Crystal & Symmetry & System & observed & Theory & Remark & Result \\
\hline
SbB2N3 & Fmm2 & - & - & DFT (LDA) & - & density of states N(E) averaged over approximately E_F ± 0.2 eV 0.069 states/eV per atom \\
ordered Sn0.4Si0.6C & R3m & - & - & MACE-MPA-0 (machine-learned potential) & - & softest optical mode frequency at q = 0 (negative if unstable) 47.50 cm^-1 \\
Fe3Co2Ni7 & Amm2 & - & - & MACE-MPA-0 (machine-learned potential) & - & bulk modulus 199 GPa \\
Eu2Ni2Sn & P4/mbm & - & - & PBE+U & - & ΔE_f -0.25 eV per atom \\
NaCl-type barium oxide & - & P = 4 GPa & BaO (phase not stated) at ambient pressure: electron mass 0.59 m_e (600 K, Hall mobility) & PBE+SOC & - & average electron effective mass 0.50 m0 \\
hcp ruthenium & - & - & volume 13.57 Å³/atom (diffraction) & DFT-PBEsol & - & V/N 13.3 A^3/atom \\
Cs2TiF6 & P-3m1 & - & - & DFT-PBEsol & - & calculated E_g 5.03 eV \\
Pb2ZrSnO6 & Fm-3m & - & - & DFT-HSE06 & - & calculated minimum direct band gap 3.663 eV \\
gallium bismuthide (GaBi) & Pm-3m & - & - & r2SCAN+SOC & - & V/N 26.0 A^3/atom \\
ZnSn7O8 & I4mm & - & - & DFT (LDA) & - & V/N 16.6 A^3/atom \\
MgZn2O3 & Cm & - & - & DFT (LDA) & - & average electron effective mass 0.23 m0 \\
NaMnVF6 & P42nm & +1% biaxial strain in the (001) plane, other dimensions held & - & DFT-r2SCAN & - & total magnetic moment per atom 0.78 Bohr magnetons per atom \\
BiCuSeO & P4/nmm & uniaxial strain ε = -0.8% along [100] & - & DFT-PBE & doubtful & uniaxial normal stress (compression negative) -0.984 GPa \\
MgCdSe2 & I-42d & - & - & r2SCAN+rVV10 & doubtful: it includes the strain energy of another functional's geometry & ΔE_f -1.08 eV per atom \\
Nb7Pt6 & R-3m & using the Nb7Ni6 cell parameters & - & RPBE & - & density of states N(E) averaged over approximately E_F ± 0.4 eV 0.701 states/eV per atom \\
NbWAl6 & P4/mmm & - & - & DFT-PBEsol & without LO-TO splitting & ω_max(Γ) 371 cm^-1 \\